[r2SCAN meta-GGA] BC₆N [#9], no spin: atomic volume = 9.3 Å3/atom
[r2SCAN+rVV10] LiOH·H₂O [#12]: atomic volume = 7.3 Å3/atom; vs experiment: volume 7.59 Å³/atom (diffraction)